Simulation summary

Compound, Symmetry, Functional, V/N [A^3/atom], observed
Zn3STe2, "P3m1, #156", MACE-MPA-0 (machine-learned potential), 26.6, -
TiSi, "Cmmm, #65", PET-MAD-S 1.6 (machine-learned potential), 14.5, -
LiAuSn, "P6_3/mmc, #194", DFT-PBE, 20.0, volume 19.01 Å³/atom (diffraction)
Hf2NbN3, "Immm, #71", DFT-PBEsol, 11.1, -
AlGaP2, "P-4m2, #115", DFT-PBE, 20.9, -
Sn2TeSe, "P4/mmm, #123", DFT-PBEsol, 28.7, -
Al3PAs2, "P3m1, #156", DFT-PBE, 22.6, -
Ta2WMoSi8, "Cmm2, #35", DFT-r2SCAN, 14.0, -